Relaxed structures from a DFT study of interstitial Co in ZnTe (F-43m)

They can include metastable forms and reference structures, such as a clean host or a free molecule. Learned potentials proposed many of the starting structures, and made any amorphous part.

A periodic cell (CoTe27Zn27, charge -1), relaxed in r2SCAN+rVV10 with forces of up to 0.10 eV/Å left:
55
Lattice="9.1221 0 -9.1221 0 9.1221 -9.1221 9.1221 9.1221 0" pbc="T T T"
Te 13.702 13.665 -16.755
Te 10.655 10.639 -16.724
Te 16.733 16.698 -16.735
Zn 9.147 12.158 -15.2
Zn 15.192 12.181 -15.187
Zn 12.217 15.152 -15.177
Zn 15.212 18.195 -15.213
Te 10.641 7.608 -13.681
Te 7.596 10.623 -13.696
Te 13.693 10.624 -13.687
Te 10.579 13.735 -13.66
Te 16.752 13.669 -13.698
Te 13.641 16.773 -13.647
Co 12.897 14.454 -12.883
Zn 12.161 6.093 -12.157
Zn 6.089 12.156 -12.17
Zn 12.204 12.203 -12.191
Zn 15.176 15.163 -12.212
Zn 9.116 9.134 -12.146
Te 7.575 7.568 -10.68
Te 16.728 10.636 -10.656
Te 10.672 10.662 -10.672
Te 10.637 4.564 -10.637
Te 13.684 7.606 -10.641
Te 4.568 10.639 -10.642
Te 7.598 13.667 -10.639
Te 13.665 13.742 -10.568
Te 10.638 16.716 -10.638
Zn 3.023 6.109 -9.087
Zn 9.108 6.104 -9.111
Zn 0.012 9.122 -9.13
Zn 6.099 9.114 -9.135
Zn 12.146 9.129 -9.115
Zn 9.137 12.156 -9.131
Zn 15.201 12.153 -9.149
Te 7.601 4.538 -7.605
Te 4.573 7.608 -7.594
Te 10.678 7.561 -7.577
Te 7.612 10.63 -7.609
Te 13.692 10.621 -7.599
Te 10.642 13.669 -7.595
Zn 3.053 3.034 -6.085
Zn 0.016 6.07 -6.077
Zn 6.093 6.079 -6.088
Zn 3.058 9.126 -6.076
Zn 9.142 9.11 -6.097
Te 4.562 4.559 -4.559
Te 7.6 7.605 -4.57
Te 10.64 10.643 -4.569
Zn 0.01 3.047 -3.051
Zn 6.083 9.121 -3.056
Zn 3.017 0.021 -3.02
Zn 9.096 6.103 -3.022
Zn 3.052 3.045 -0.01
Zn 6.082 6.071 -0.014

A periodic cell (CoTe27Zn27, charge -1), relaxed in r2SCAN+rVV10 with forces of up to 0.13 eV/Å left:
55
Lattice="9.1221 0 -9.1221 0 9.1221 -9.1221 9.1221 9.1221 0" pbc="T T T"
Zn 12.146 12.143 -18.202
Te 10.694 10.588 -16.651
Te 13.681 13.695 -16.726
Te 16.737 16.732 -16.72
Zn 9.136 6.105 -15.187
Zn 6.097 9.139 -15.194
Zn 9.146 12.167 -15.214
Zn 12.164 15.202 -15.18
Te 7.61 10.657 -13.671
Te 13.779 10.712 -13.727
Te 10.668 13.653 -13.661
Te 16.749 13.698 -13.669
Te 13.69 16.727 -13.673
Te 10.626 7.592 -13.64
Zn 9.114 9.121 -12.152
Zn 6.084 6.084 -12.148
Zn 12.164 6.078 -12.143
Zn 3.039 9.121 -12.138
Zn 12.194 12.108 -12.147
Zn 18.223 12.142 -12.134
Zn 9.13 15.172 -12.138
Te 16.683 10.59 -10.664
Te 10.628 4.535 -10.613
Te 7.609 7.6 -10.633
Te 13.655 7.589 -10.602
Te 10.653 10.624 -10.629
Te 4.553 10.666 -10.646
Te 7.595 13.682 -10.627
Te 13.695 13.665 -10.634
Te 10.654 16.704 -10.623
Zn 6.117 9.186 -9.154
Zn 9.151 0.038 -9.118
Zn 6.123 3.047 -9.116
Zn 3.071 6.079 -9.083
Zn 9.115 6.08 -9.099
Zn 15.201 6.104 -9.108
Zn 12.171 9.12 -9.085
Zn 9.144 12.18 -9.111
Te 4.587 7.7 -7.68
Te 7.586 4.586 -7.558
Te 10.649 7.593 -7.589
Te 7.632 10.656 -7.604
Te 13.692 10.656 -7.588
Te 10.662 13.69 -7.577
Zn 9.162 9.16 -6.086
Zn 6.139 12.226 -6.12
Zn 3.06 3.053 -6.044
Zn 6.076 6.146 -6.049
Zn 3.124 9.059 -5.969
Co 5.486 8.398 -5.426
Te 4.563 4.575 -4.552
Te 7.719 7.666 -4.539
Te 10.66 10.656 -4.539
Zn 6.018 9.048 -3.076
Zn 6.067 3.062 -3.043

A periodic cell (CoTe27Zn27, charge -1), relaxed in r2SCAN+rVV10 with forces of up to 0.13 eV/Å left:
55
Lattice="9.1221 0 -9.1221 0 9.1221 -9.1221 9.1221 9.1221 0" pbc="T T T"
Te 10.665 10.614 -16.752
Te 13.678 13.711 -16.736
Te 16.714 16.744 -16.724
Zn 9.115 6.109 -15.203
Zn 9.223 12.203 -15.229
Zn 15.184 12.211 -15.229
Te 10.64 7.62 -13.684
Te 7.658 10.694 -13.708
Te 13.68 10.665 -13.696
Te 16.704 13.707 -13.687
Te 13.681 16.747 -13.714
Te 10.621 13.785 -13.607
Zn 12.154 6.095 -12.165
Zn 12.152 12.201 -12.195
Zn 6.056 6.117 -12.149
Zn 9.116 9.153 -12.147
Zn 15.194 9.164 -12.149
Te 10.649 4.545 -10.687
Te 4.571 10.652 -10.661
Te 7.628 7.583 -10.633
Te 13.682 7.604 -10.642
Te 10.655 10.658 -10.637
Te 16.734 10.67 -10.633
Te 7.586 13.691 -10.628
Te 13.693 13.674 -10.632
Te 10.646 16.734 -10.638
Zn 6.158 3.107 -9.074
Zn 12.155 3.074 -9.116
Zn 9.16 6.04 -9.111
Zn 3.057 6.098 -9.133
Zn 15.197 6.091 -9.11
Zn 6.096 9.133 -9.14
Zn 12.169 9.114 -9.11
Zn 9.126 12.177 -9.128
Te 4.561 7.619 -7.607
Te 10.567 7.688 -7.59
Te 7.579 10.672 -7.61
Te 13.698 10.662 -7.615
Te 10.641 13.699 -7.606
Te 7.583 4.657 -7.513
Co 10.017 5.271 -6.887
Zn 6.101 0.062 -6.068
Zn 3.054 3.059 -6.097
Zn 12.139 6.149 -6.101
Zn 3.049 9.137 -6.093
Zn 9.076 9.171 -6.065
Zn 6.05 6.14 -6.037
Te 4.549 4.569 -4.552
Te 10.647 10.655 -4.578
Te 7.585 7.638 -4.537
Zn 6.103 3.061 -3.061
Zn 9.119 12.176 -3.073
Zn 3.042 0.017 -3.049
Zn 9.08 6.121 -3.005
Zn 0.008 0.008 -0.005

A periodic cell (CoTe27Zn27, atomic moments summing to 1.1 μB), relaxed in r2SCAN+rVV10 with forces of up to 0.16 eV/Å left:
55
Lattice="9.1221 0 -9.1221 0 9.1221 -9.1221 9.1221 9.1221 0" pbc="T T T"
Zn 15.21 15.213 -18.232
Te 10.703 10.636 -16.807
Te 13.704 13.668 -16.721
Te 16.731 16.736 -16.727
Zn 9.216 12.042 -15.176
Zn 12.186 15.172 -15.19
Zn 9.166 6.21 -15.141
Te 7.532 10.644 -13.668
Te 13.782 10.632 -13.71
Te 10.66 13.622 -13.656
Te 16.763 13.728 -13.67
Te 13.685 16.693 -13.666
Te 10.61 7.828 -13.625
Co 10.086 10.547 -13.064
Zn 9.13 3.057 -12.153
Zn 12.126 6.215 -12.18
Zn 12.115 11.97 -12.186
Zn 12.165 18.232 -12.155
Zn 15.106 15.092 -12.149
Zn 9.133 15.169 -12.143
Zn 8.747 9.016 -11.907
Te 10.654 4.602 -10.669
Te 4.58 10.619 -10.651
Te 13.71 7.618 -10.633
Te 16.738 10.645 -10.638
Te 13.602 13.548 -10.645
Te 7.6 13.675 -10.621
Te 10.657 16.687 -10.642
Te 7.441 7.419 -10.489
Te 10.571 10.585 -10.537
Zn 6.079 3.024 -9.091
Zn 12.186 9.101 -9.097
Zn 9.117 12.195 -9.068
Zn 12.162 15.156 -9.116
Zn 9.144 6.007 -9.038
Zn 6.023 9.126 -9.04
Te 4.544 7.54 -7.566
Te 10.655 7.564 -7.573
Te 7.615 10.616 -7.582
Te 13.655 10.639 -7.567
Te 7.631 4.463 -7.534
Te 10.621 13.715 -7.54
Zn 3.027 3.061 -6.052
Zn 6.107 6.048 -6.059
Zn 9.139 9.105 -6.06
Zn 15.189 9.106 -6.095
Zn 3.095 9.187 -6.104
Zn 6.155 12.198 -6.08
Te 4.517 4.602 -4.533
Te 7.629 7.563 -4.548
Te 10.642 10.63 -4.542
Zn 6.053 3.088 -3.026
Zn 6.131 9.111 -3.036
Zn 3.081 3.079 -0.063
Zn 9.134 9.112 -0.024

A periodic cell (CoTe27Zn27, atomic moments summing to 1.1 μB), relaxed in r2SCAN+rVV10 with forces of up to 0.15 eV/Å left:
55
Lattice="9.1221 0 -9.1221 0 9.1221 -9.1221 9.1221 9.1221 0" pbc="T T T"
Te 10.694 10.934 -16.772
Te 13.794 13.694 -16.725
Te 16.787 16.794 -16.746
Zn 12.114 9.296 -15.27
Zn 12.058 15.044 -15.249
Zn 15.165 18.194 -15.213
Te 13.637 16.602 -13.758
Te 10.66 7.662 -13.75
Te 7.606 10.558 -13.706
Te 13.671 10.669 -13.659
Te 16.75 13.69 -13.71
Te 10.561 13.674 -13.594
Zn 12.151 6.145 -12.211
Zn 15.186 9.138 -12.152
Zn 15.194 15.185 -12.177
Zn 9.117 9.07 -12.146
Zn 12.134 12.166 -12.125
Te 4.749 10.405 -10.843
Te 10.662 4.551 -10.741
Te 7.658 7.476 -10.626
Te 13.679 7.596 -10.642
Te 10.617 10.612 -10.632
Te 16.691 10.674 -10.644
Te 7.569 13.652 -10.629
Te 13.652 13.693 -10.63
Te 10.607 16.769 -10.606
Zn 3.534 12.162 -9.544
Zn 9.187 0.19 -9.079
Zn 9.152 5.922 -9.057
Zn 3.022 6.116 -9.118
Zn 15.259 6.154 -9.119
Zn 6.178 9.014 -9.1
Zn 12.147 9.099 -9.128
Zn 9.12 12.162 -9.114
Zn 15.153 12.166 -9.111
Co 11.309 4.385 -8.273
Te 10.625 7.547 -7.609
Te 4.509 7.653 -7.592
Te 7.604 10.614 -7.602
Te 13.652 10.608 -7.6
Te 10.64 13.678 -7.605
Te 7.502 4.555 -7.549
Zn 0.015 6.115 -6.101
Zn 5.996 6.119 -6.059
Zn 9.094 9.085 -6.074
Zn 12.148 12.156 -6.088
Zn 9.054 3.069 -6.034
Zn 6.108 12.137 -6.044
Te 4.532 4.542 -4.553
Te 10.622 10.61 -4.584
Te 7.565 7.59 -4.545
Zn 6.144 3.031 -3.127
Zn 12.115 9.014 -3.141
Zn 9.094 12.143 -3.062
Zn 9.071 6.114 -2.967

A periodic cell (CoTe27Zn27, charge +2, atomic moments summing to 2.7 μB), relaxed in r2SCAN+rVV10 with forces of up to 0.15 eV/Å left:
55
Lattice="9.1221 0 -9.1221 0 9.1221 -9.1221 9.1221 9.1221 0" pbc="T T T"
Zn 9.149 9.138 -18.229
Zn 12.159 12.158 -18.227
Te 10.65 10.639 -16.723
Te 13.712 13.649 -16.738
Te 16.752 16.711 -16.74
Zn 6.206 9.142 -15.212
Zn 9.151 12.159 -15.213
Zn 12.172 15.072 -15.207
Te 13.587 16.814 -13.786
Te 10.649 7.6 -13.686
Te 13.685 10.623 -13.692
Te 7.629 10.665 -13.673
Te 10.64 13.651 -13.663
Te 16.669 13.731 -13.745
Zn 9.153 9.141 -12.183
Zn 12.167 12.122 -12.174
Zn 15.169 15.245 -12.198
Zn 8.952 3.241 -12.062
Zn 6.11 12.174 -12.144
Zn 9.144 15.198 -12.147
Zn 3.046 9.146 -12.041
Te 7.548 7.654 -10.703
Te 16.723 10.622 -10.65
Te 13.629 13.726 -10.7
Te 10.669 4.575 -10.641
Te 13.716 7.573 -10.647
Te 10.649 10.629 -10.626
Te 4.586 10.665 -10.62
Te 7.62 13.683 -10.635
Te 10.641 16.712 -10.622
Zn 6.184 3.232 -9.291
Zn 8.977 6.038 -9.272
Zn 12.194 9.11 -9.187
Zn 3.041 6.101 -9.091
Zn 6.072 9.137 -9.093
Zn 9.129 12.17 -9.124
Zn 6.104 15.197 -9.113
Te 7.611 4.57 -7.584
Te 10.636 7.501 -7.631
Te 4.563 7.601 -7.599
Te 7.635 10.626 -7.602
Te 13.759 10.671 -7.637
Te 10.655 13.659 -7.598
Co 11.894 9.398 -6.332
Zn 3.08 3.127 -6.063
Zn 0.037 6.101 -6.091
Zn 6.078 6.115 -6.08
Zn 3.043 9.123 -6.085
Zn 9.096 9.123 -6.057
Zn 6.081 12.121 -6.087
Te 4.601 4.567 -4.535
Te 7.62 7.58 -4.543
Te 10.625 10.692 -4.473
Zn 3.053 6.108 -3.062
Zn 6.076 9.124 -3.063

A periodic cell (CoTe27Zn27, charge +2, atomic moments summing to 2.7 μB), relaxed in r2SCAN+rVV10 with forces of up to 0.11 eV/Å left:
55
Lattice="9.1221 0 -9.1221 0 9.1221 -9.1221 9.1221 9.1221 0" pbc="T T T"
Te 10.646 10.629 -16.742
Te 13.682 13.658 -16.734
Te 16.72 16.708 -16.712
Zn 6.105 9.101 -15.181
Zn 9.132 12.099 -15.221
Zn 15.203 12.177 -15.191
Zn 12.248 15.198 -15.197
Te 10.625 7.586 -13.693
Te 7.608 10.643 -13.686
Te 13.637 10.643 -13.703
Te 10.66 13.65 -13.66
Te 16.713 13.672 -13.682
Te 13.681 16.718 -13.666
Zn 9.103 9.096 -12.186
Zn 18.226 12.172 -12.174
Zn 15.202 15.193 -12.175
Zn 3.048 9.131 -12.149
Zn 9.119 15.229 -12.096
Zn 15.025 9.285 -11.989
Zn 12.211 12.086 -12.04
Te 10.644 4.53 -10.655
Te 7.569 7.598 -10.655
Te 13.649 7.543 -10.615
Te 4.564 10.644 -10.647
Te 10.58 10.615 -10.63
Te 16.736 10.647 -10.606
Te 7.596 13.673 -10.648
Te 13.659 13.708 -10.632
Te 10.652 16.73 -10.636
Zn 9.106 6.072 -9.233
Zn 12.236 9.229 -9.192
Zn 15.085 12.099 -9.178
Zn 3.015 6.095 -9.091
Zn 6.064 9.126 -9.129
Zn 3.044 12.157 -9.129
Zn 9.106 12.188 -9.097
Zn 6.105 15.192 -9.097
Zn 9.116 18.217 -9.099
Te 7.574 4.534 -7.627
Te 4.559 7.601 -7.603
Te 10.609 7.561 -7.598
Te 7.573 10.64 -7.612
Te 10.635 13.676 -7.597
Te 13.672 10.622 -7.544
Zn 3.017 3.067 -6.065
Zn 6.035 6.12 -6.055
Zn 3.012 9.099 -6.09
Zn 9.109 9.223 -6.075
Zn 9.113 15.192 -6.079
Co 9.033 6.113 -5.997
Te 4.563 4.557 -4.556
Te 7.555 7.66 -4.491
Te 10.645 10.637 -4.54
Zn 3.009 6.077 -3.068
Zn 6.082 3.042 -3.044

A periodic cell (CoTe27Zn27, charge +1, atomic moments summing to 2 μB), relaxed in r2SCAN+rVV10:
55
Lattice="9.1221 0 -9.1221 0 9.1221 -9.1221 9.1221 9.1221 0" pbc="T T T"
Zn 12.196 12.205 -18.208
Zn 18.205 18.213 -18.205
Te 10.643 10.636 -16.732
Te 13.697 13.691 -16.709
Te 16.709 16.699 -16.71
Te 10.643 7.601 -13.68
Te 7.602 10.639 -13.681
Te 13.676 10.634 -13.677
Te 10.637 13.672 -13.679
Te 16.708 13.689 -13.698
Te 13.696 16.699 -13.699
Zn 9.125 9.131 -12.158
Zn 12.158 12.163 -12.155
Zn 18.209 12.204 -12.192
Zn 12.204 18.207 -12.201
Zn 6.082 6.082 -12.14
Te 10.643 4.548 -10.643
Te 7.604 7.6 -10.64
Te 13.677 7.6 -10.645
Te 4.551 10.637 -10.641
Te 10.641 10.636 -10.643
Te 16.732 10.634 -10.645
Te 7.605 13.674 -10.646
Te 13.678 13.673 -10.638
Te 10.639 16.73 -10.643
Zn 6.074 3.059 -9.104
Zn 3.056 6.078 -9.106
Zn 9.102 6.092 -9.101
Zn 6.088 9.105 -9.102
Zn 12.159 9.132 -9.124
Zn 9.128 12.163 -9.127
Te 7.596 4.557 -7.601
Te 4.563 7.589 -7.6
Te 10.639 7.6 -7.606
Te 7.606 10.634 -7.608
Te 13.679 10.639 -7.603
Te 10.645 13.674 -7.606
Zn 6.082 0.021 -6.081
Zn 3.058 3.062 -6.086
Zn 9.102 3.062 -6.074
Zn 0.022 6.083 -6.08
Zn 6.082 6.082 -6.081
Zn 12.141 6.083 -6.08
Zn 3.061 9.105 -6.074
Zn 9.103 9.105 -6.085
Zn 6.082 12.143 -6.08
Te 4.563 4.558 -4.564
Te 7.596 7.59 -4.563
Te 10.64 10.635 -4.552
Zn 6.089 3.062 -3.058
Zn 3.06 6.092 -3.06
Zn 9.106 6.078 -3.056
Zn 6.074 9.105 -3.058
Co 1.541 1.541 -1.53
Zn 6.082 6.084 -0.021

A periodic cell (CoTe27Zn27, charge +2, net moment 3 μB), relaxed in HSE06:
55
Lattice="9.1221 0 -9.1221 0 9.1221 -9.1221 9.1221 9.1221 0" pbc="T T T"
Te 10.758 10.65 -16.721
Te 13.732 13.682 -16.713
Te 16.766 16.633 -16.742
Co 8.534 9.741 -15.851
Te 10.662 7.618 -13.718
Te 13.744 10.656 -13.683
Te 16.761 13.665 -13.689
Te 13.714 16.681 -13.657
Te 7.651 10.642 -13.625
Te 10.739 13.713 -13.636
Zn 6.154 6.066 -12.152
Zn 9.212 9.087 -12.092
Zn 12.236 12.149 -12.141
Te 10.637 4.585 -10.696
Te 13.686 7.628 -10.696
Te 4.602 10.617 -10.657
Te 16.754 10.635 -10.655
Te 7.668 13.681 -10.651
Te 10.727 16.689 -10.667
Te 7.641 7.597 -10.64
Te 10.693 10.652 -10.637
Te 13.737 13.684 -10.64
Zn 6.122 3.047 -9.136
Zn 3.105 6.071 -9.104
Zn 9.165 6.098 -9.122
Zn 6.146 9.129 -9.113
Zn 12.187 9.115 -9.126
Zn 9.164 12.148 -9.111
Te 7.636 4.562 -7.618
Te 4.616 7.601 -7.618
Te 10.677 7.599 -7.614
Te 7.651 10.634 -7.61
Te 13.726 10.633 -7.631
Te 10.695 13.662 -7.622
Zn 0.089 5.997 -6.051
Zn 6.135 6.103 -6.093
Zn 12.193 6.106 -6.112
Zn 9.162 9.119 -6.097
Zn 6.149 12.147 -6.096
Zn 12.19 12.136 -6.1
Zn 9.201 3.238 -6.042
Zn 3.167 9.09 -6.042
Zn 15.094 9.101 -6.05
Te 4.565 4.584 -4.625
Te 7.646 7.601 -4.58
Te 10.675 10.629 -4.584
Zn 3.067 0.021 -3.075
Zn 3.062 6.091 -3.077
Zn 9.146 6.113 -3.06
Zn 6.136 9.117 -3.07
Zn 9.161 12.139 -3.071
Zn 5.98 3.196 -2.974
Zn 3.166 3.198 -0.158
Zn 9.222 9.115 -0.164
Zn 5.997 6.028 -0.142

A periodic cell (CoTe27Zn27, charge +1, net moment 2 μB), relaxed in HSE06 with forces of up to 0.10 eV/Å left:
55
Lattice="9.1221 0 -9.1221 0 9.1221 -9.1221 9.1221 9.1221 0" pbc="T T T"
Te 10.64 10.63 -16.73
Te 13.678 13.674 -16.705
Te 16.725 16.719 -16.729
Zn 9.121 6.097 -15.218
Te 10.647 7.589 -13.69
Te 7.599 10.644 -13.687
Te 13.682 10.658 -13.686
Te 10.666 13.675 -13.688
Co 13.674 13.704 -13.663
Te 16.7 13.676 -13.68
Te 13.684 16.702 -13.683
Zn 9.125 9.124 -12.189
Zn 9.122 3.027 -12.146
Zn 6.131 6.137 -12.115
Zn 12.114 12.113 -12.11
Te 10.648 4.551 -10.652
Te 13.686 13.677 -10.663
Te 7.629 7.623 -10.615
Te 13.69 7.59 -10.65
Te 4.558 10.643 -10.649
Te 10.618 10.611 -10.619
Te 16.727 10.63 -10.641
Te 7.6 13.683 -10.649
Te 10.639 16.721 -10.641
Zn 6.101 3.026 -9.121
Zn 3.026 6.099 -9.12
Zn 9.124 6.055 -9.122
Zn 6.055 9.125 -9.12
Zn 12.191 9.123 -9.123
Zn 9.122 12.19 -9.121
Te 7.596 4.551 -7.595
Te 4.555 7.59 -7.596
Te 10.616 7.621 -7.63
Te 7.624 10.611 -7.626
Te 13.687 10.643 -7.599
Te 10.645 13.683 -7.598
Zn 6.102 0.008 -6.099
Zn 9.125 3.026 -6.099
Zn 3.045 3.05 -6.077
Zn 6.076 6.08 -6.074
Zn 12.12 6.135 -6.13
Zn 3.027 9.123 -6.095
Zn 9.122 9.124 -6.055
Zn 6.13 12.118 -6.131
Te 4.561 4.555 -4.563
Te 7.597 7.59 -4.556
Te 10.645 10.644 -4.559
Zn 3.023 0.007 -3.024
Zn 6.079 3.051 -3.045
Zn 3.049 6.08 -3.047
Zn 9.125 6.097 -3.027
Zn 6.096 9.123 -3.028
Zn 0 -0.001 0
Zn 3.024 3.026 -0.004
Zn 6.096 6.095 -0.002

A periodic cell (CoTe27Zn27, net moment 1 μB), relaxed in HSE06:
55
Lattice="9.1221 0 -9.1221 0 9.1221 -9.1221 9.1221 9.1221 0" pbc="T T T"
Te 10.626 10.643 -16.725
Te 13.662 13.681 -16.722
Te 16.697 16.716 -16.707
Zn 12.141 9.143 -15.195
Zn 9.12 12.154 -15.196
Zn 15.195 12.177 -15.203
Zn 18.229 15.206 -15.193
Te 10.622 7.613 -13.687
Te 7.594 10.633 -13.686
Te 13.672 10.645 -13.683
Te 10.627 13.68 -13.683
Te 16.712 13.68 -13.672
Te 13.656 16.734 -13.67
Zn 9.12 3.056 -12.162
Zn 12.166 6.13 -12.172
Zn 9.102 9.124 -12.151
Zn 15.188 9.143 -12.151
Zn 12.148 12.169 -12.164
Zn 9.12 15.203 -12.151
Zn 15.181 15.21 -12.165
Te 10.629 4.654 -10.633
Te 7.579 7.591 -10.636
Te 13.678 7.612 -10.633
Te 10.625 10.638 -10.643
Te 16.713 10.643 -10.638
Te 4.641 10.655 -10.629
Te 7.597 13.687 -10.634
Te 13.664 13.68 -10.644
Te 10.623 16.722 -10.636
Zn 12.151 3.057 -9.126
Zn 9.044 6.086 -9.061
Zn 15.187 6.083 -9.114
Zn 6.072 9.074 -9.068
Zn 12.135 9.123 -9.118
Zn 18.22 9.12 -9.107
Zn 9.106 12.157 -9.12
Zn 15.179 12.153 -9.136
Zn 12.136 15.201 -9.129
Te 7.563 4.527 -7.581
Te 4.522 7.581 -7.584
Te 10.621 7.587 -7.598
Te 7.584 10.632 -7.597
Te 13.668 10.632 -7.61
Te 10.617 13.685 -7.609
Zn 6.057 6.078 -6.071
Zn 12.154 6.089 -6.072
Zn 9.06 9.072 -6.084
Zn 15.179 9.129 -6.071
Zn 12.166 12.186 -6.114
Te 10.62 10.647 -4.654
Te 4.539 4.556 -4.551
Te 7.569 7.58 -4.538
Zn 6.106 3.066 -3.056
Zn 3.027 0.02 -3.028
Co 2.281 2.3 -2.298

A periodic cell (CoTe27Zn27, charge -1), relaxed in HSE06 with forces of up to 0.12 eV/Å left:
55
Lattice="9.1221 0 -9.1221 0 9.1221 -9.1221 9.1221 9.1221 0" pbc="T T T"
Te 10.694 10.589 -16.766
Te 13.734 13.645 -16.804
Te 16.776 16.66 -16.776
Zn 9.152 12.086 -15.27
Zn 12.222 15.158 -15.256
Zn 15.28 18.199 -15.271
Zn 14.234 13.095 -14.235
Te 16.811 13.622 -13.758
Te 10.672 7.552 -13.721
Te 13.685 10.539 -13.682
Te 7.637 10.591 -13.712
Te 10.591 13.674 -13.741
Te 13.704 16.748 -13.71
Co 12.846 14.437 -12.83
Zn 9.165 9.081 -12.172
Zn 6.116 12.136 -12.186
Zn 12.197 12.131 -12.184
Zn 15.259 15.134 -12.244
Te 10.665 4.521 -10.672
Te 7.607 7.569 -10.685
Te 13.717 7.551 -10.675
Te 4.612 10.604 -10.656
Te 10.662 10.625 -10.664
Te 16.768 10.583 -10.697
Te 7.66 13.634 -10.679
Te 10.685 16.69 -10.681
Te 13.753 13.666 -10.583
Zn 9.15 6.084 -9.162
Zn 12.173 9.081 -9.165
Zn 3.084 12.143 -9.158
Zn 6.125 15.15 -9.178
Zn 9.164 18.21 -9.159
Zn 3.086 6.079 -9.121
Zn 6.232 9.172 -9.092
Zn 9.094 12.047 -9.09
Zn 15.28 12.072 -9.143
Te 10.684 13.633 -7.665
Te 7.64 4.517 -7.64
Te 4.625 7.592 -7.642
Te 10.666 7.576 -7.62
Te 13.714 10.582 -7.635
Te 7.506 10.764 -7.506
Zn 9.088 9.173 -6.228
Zn 6.115 6.055 -6.117
Zn 3.087 9.07 -6.109
Zn 12.19 12.132 -6.117
Zn 9.183 15.147 -6.129
Te 4.597 4.518 -4.6
Te 7.641 7.588 -4.627
Te 10.66 10.598 -4.617
Zn 3.068 0.024 -3.064
Zn 3.07 6.042 -3.073
Zn 9.12 6.082 -3.078
Zn 6.111 9.065 -3.086
Zn 9.162 12.135 -3.09

A periodic cell (CoTe27Zn27, charge -1, net moment 2 μB), relaxed in HSE06 with forces of up to 0.15 eV/Å left:
55
Lattice="9.1221 0 -9.1221 0 9.1221 -9.1221 9.1221 9.1221 0" pbc="T T T"
Te 10.704 10.611 -16.761
Te 13.815 13.598 -16.84
Te 16.787 16.69 -16.781
Zn 12.351 15.106 -15.277
Zn 14.205 13.132 -14.204
Te 16.858 13.552 -13.852
Te 10.671 7.56 -13.712
Te 13.73 10.521 -13.716
Te 7.66 10.623 -13.702
Te 13.712 16.878 -13.735
Te 10.553 13.655 -13.633
Co 12.815 14.524 -12.816
Zn 15.254 15.035 -12.395
Zn 9.125 9.042 -12.159
Zn 12.229 12.009 -12.204
Zn 6.109 12.143 -12.18
Te 10.67 4.526 -10.672
Te 7.547 7.49 -10.736
Te 13.711 7.56 -10.67
Te 16.769 10.608 -10.697
Te 10.691 16.69 -10.685
Te 4.619 10.606 -10.647
Te 10.635 10.564 -10.648
Te 7.64 13.629 -10.649
Te 13.628 13.631 -10.53
Zn 9.157 6.106 -9.182
Zn 0.056 9.112 -9.168
Zn 3.097 12.159 -9.165
Zn 6.128 15.18 -9.181
Zn 6.172 2.994 -9.14
Zn 3.036 6.084 -9.054
Zn 6.235 9.132 -9.126
Zn 12.162 9.058 -9.135
Zn 9.099 12.036 -9.094
Te 13.709 10.616 -7.656
Te 7.642 4.554 -7.633
Te 10.693 7.521 -7.586
Te 4.614 7.599 -7.637
Te 10.654 13.625 -7.639
Te 7.529 10.7 -7.538
Zn 6.195 0.037 -6.183
Zn 9.157 2.997 -6.157
Zn 9.115 9.146 -6.225
Zn 6.103 6.077 -6.101
Zn 3.073 9.072 -6.1
Zn 12.188 12.138 -6.109
Zn 9.188 15.173 -6.125
Te 4.595 4.524 -4.595
Te 7.639 7.597 -4.611
Te 10.653 10.602 -4.62
Zn 3.059 0.064 -3.056
Zn 3.071 6.047 -3.07
Zn 6.112 9.066 -3.062
Zn 9.174 12.15 -3.096
Zn 9.06 6.089 -3.029

A periodic cell (CoTe27Zn27, charge -2, net moment 1 μB), relaxed in HSE06 with forces of up to 0.14 eV/Å left:
55
Lattice="9.1221 0 -9.1221 0 9.1221 -9.1221 9.1221 9.1221 0" pbc="T T T"
Te 13.848 13.585 -16.887
Te 16.764 16.693 -16.764
Te 10.694 10.629 -16.747
Zn 9.159 12.134 -15.227
Zn 12.391 15.002 -15.195
Zn 15.246 18.22 -15.244
Zn 14.217 13.107 -14.231
Te 16.885 13.544 -13.877
Te 10.669 7.574 -13.713
Te 13.709 10.503 -13.699
Te 7.64 10.597 -13.705
Te 10.509 13.728 -13.654
Te 13.673 16.84 -13.673
Co 12.836 14.425 -12.835
Zn 15.198 14.972 -12.409
Zn 6.114 12.135 -12.178
Zn 12.242 12.136 -12.231
Zn 9.132 9.062 -12.141
Te 7.559 7.464 -10.766
Te 10.669 4.524 -10.673
Te 13.707 7.575 -10.673
Te 10.676 10.614 -10.682
Te 16.753 10.625 -10.694
Te 7.645 13.633 -10.66
Te 10.665 16.719 -10.663
Te 4.625 10.598 -10.64
Te 13.661 13.719 -10.502
Zn 9.156 6.113 -9.165
Zn 6.268 9.108 -9.152
Zn 15.236 12.127 -9.152
Zn 3.102 12.16 -9.167
Zn 3.041 6.116 -9.054
Zn 12.14 9.068 -9.137
Zn 9.11 12.033 -9.105
Te 7.64 4.532 -7.639
Te 10.748 7.475 -7.574
Te 4.628 7.619 -7.636
Te 13.705 10.595 -7.643
Te 10.663 13.631 -7.646
Te 7.551 10.684 -7.549
Zn 9.152 9.113 -6.258
Zn 0.078 6.054 -6.128
Zn 6.115 6.07 -6.114
Zn 3.084 9.083 -6.101
Zn 12.184 12.134 -6.113
Te 4.594 4.525 -4.594
Te 7.635 7.616 -4.626
Te 10.648 10.598 -4.623
Zn 3.067 6.057 -3.069
Zn 6.109 9.076 -3.078
Zn 9.172 12.156 -3.106
Zn 3.049 0.071 -3.044
Zn 9.055 6.119 -3.034
Zn 6.131 6.063 -0.081
Zn 0.028 0.011 -0.022
